Simulation summary

At the PET-OMAD-S (machine-learned potential) level, PtSn (space group P213) shows a formation energy per atom of -0.35 eV per atom. As measured, PtSn (P63/mmc) has a formation enthalpy of -117 kJ/mol, or -0.607 eV per atom (give or take 0.022, at 298 K, by direct calorimetry).
At the LDA level, tetragonal Ca2IrCdC (space group P4/mmm, #123) (remark: doubtful: it includes the strain energy of another functional's geometry) shows a formation energy per atom of -0.30 eV per atom.